Calculated properties

When MnCoPdNi (#47) is calculated with DFT (PBE), the net moment is 1.5 μB per atom.
We ran WC on FePtGe2 (P21) (+2.4% biaxial strain in the (001) plane) and found that its net moment is 0.0 μB per atom.
When CsKCoF₄ (#1) is calculated with PBE+U, the net moment is 0.0 μB per atom.
We ran PW91 on Fe4ZnB4Si (Cmmm) (spins ferromagnetic) and found that its net moment is 0.5 μB per atom.
We ran DFT (r2SCAN) on BaCo₃Ir₄O₁₂ (#204) and found that its net moment is 0.2 μB per atom.
When Co₃Ge₂ (#187) (+1.5% [0001] uniaxial strain) is calculated with DFT (PBEsol), the net moment is 0.4 μB per atom.
When cobalt disulphide (CoS₂) (#205) is calculated with DFT (r2SCAN), the net moment is 0.3 μB per atom. Experimentally, CoS2 (Pa-3) has a saturation moment per atom of 0.3033 μB (pyrite, single crystal, magnetometry).
When Fe2AgCo (Cmmm) is calculated with DFT (PBEsol), the net moment is 1.7 μB per atom.